Simulation summary

hexagonal Na₂CO₃, +3% biaxial strain in the (0001) plane | r2SCAN | average electron effective mass 0.60 m₀
η-MgZn2 in P63/mmc | PBE | mean atomic volume 16.7 A^3/atom; vs experiment: volume 16.23 Å³/atom (diffraction)
Li₅Cl₄Br in I4/mmm, at 12 GPa | r2SCAN+rVV10 | average electron effective mass 0.41 m₀
1T-HfS₂, +2% uniaxial strain along [1-100] | LDA | theoretical direct gap E_g,dir 1.560 eV
InGaZnO4 in R3m, -1.2% uniaxial strain along [0001] | PET-OMAD-S+D3(BJ) (machine-learned potential) | mean atomic volume 11.5 A^3/atom
RuCoNi2Si8 in Cm, +3% uniaxial strain along [100], other dimensions held | PBE | theoretical bandgap 0.00 eV
PtZrS₄ in P2/m, -4.5% biaxial strain in the (100) plane | PET-OMAD-S+D3(BJ) (machine-learned potential) | elastic strain energy 33.80 meV atom⁻¹ | mean in-plane normal stress in the tension-positive convention -6.901 GPa
pyrochlore Sc₂Si₂O₇ in Fd3̄m, at 6 GPa | CHGNet 0.3.0 (machine-learned potential) | mean atomic volume 9.1 A^3/atom; vs experiment: Sc2Si2O7 (C2/m) at ambient pressure: volume 11.47 Å³/atom (diffraction)
SrFe2P2 in I4/mmm | LDA (remark: doubtful: it includes the strain energy of another functional's geometry) | E_form -1.00 eV per atom
TiNbSrBaO₆ in Pmmm | r2SCAN | mean atomic volume 13.0 A^3/atom
TiAlSnLaO₆ in F4̄3m | PBE | a-axis length 7.753 Å | mass per unit volume 6.107 g cm⁻³ | ⟨d_NN⟩ 2.084 Å
SnZnO₃ in C2/m, +1.2% uniaxial strain along [010] | PBE (remark: doubtful: it includes the strain energy of another functional's geometry) | elastic strain energy -2.604 meV atom⁻¹
CuW in Cmme | LDA | mean atomic volume 13.4 A^3/atom
V₂ScYO₆ in P3̄m1, spins alternating (0001) planes | PBE | a-axis length 3.364 Å | cell parameter along the c axis 12.24 Å | mass per unit volume 4.592 g cm⁻³ | ⟨d_NN⟩ 2.023 Å
HgK₂O₂ in I4/mmm, +1% uniaxial strain along [110] | PBEsol | ε_s 6.6
InGa3O6 in Cm | PBE | a-axis length 12.55 Å | cell parameter along the b axis 3.164 Å | cell parameter along the c axis 6.147 Å | mass per unit volume 5.904 g cm⁻³ | ⟨d_NN⟩ 1.933 Å | lattice parameter β (conventional cell) 104.6 degrees
Zr4Al3 in P6/mmm, +2.4% biaxial strain in the (0001) plane | r2SCAN | electronic density of states near the Fermi level (within about 0.2 eV) 0.429 states/eV per atom | elastic strain energy 16.60 meV atom⁻¹ | mean in-plane normal stress in the tension-positive convention 5.410 GPa
Al₈Mn₄Zr in I4/mmm, at 8 GPa | r2SCAN | a-axis length 8.506 Å | cell parameter along the c axis 4.768 Å | mass per unit volume 5.072 g cm⁻³ | ⟨d_NN⟩ 2.501 Å | shortest bond length from Zr to its first coordination sphere 2.911 Å | maximum first-shell Zr–neighbour separation r_max 3.235 Å
theta-Al2O3 in C2/m, +0.5% uniaxial strain along [010] | PET-OMAD-S (machine-learned potential) (remark: without LO-TO splitting) | highest-frequency Γ mode without LO–TO splitting 809 cm⁻¹; vs experiment: unstrained Al2O3 (corundum, R-3c): highest zone-centre phonon 751 cm⁻¹ (ceramic, Raman backscattering)
SnZrS₄ in P3̄m1 | r2SCAN+D3(BJ) | mean atomic volume 22.8 A^3/atom
Zn₄Se₃O in Cm | PBEsol | mass per unit volume 5.495 g cm⁻³ | ⟨d_NN⟩ 2.211 Å | a-axis length 13.97 Å | cell parameter along the b axis 3.834 Å | cell parameter along the c axis 6.540 Å | lattice parameter β (conventional cell) 117.5 degrees
HfSi₃C₂Ge₂ in Pmm2 | r2SCAN | theoretical bandgap 0.00 eV
SnAlPbLaO₆ in F4̄3m | MACE-MPA-0 (machine-learned potential) (remark: without LO-TO splitting) | highest-frequency Γ mode without LO–TO splitting 751 cm⁻¹
CoSi2 in P6/mmm | PBEsol | mean atomic volume 12.2 A^3/atom; vs experiment: CoSi2 (Fm-3m): volume 12.87 Å³/atom (diffraction)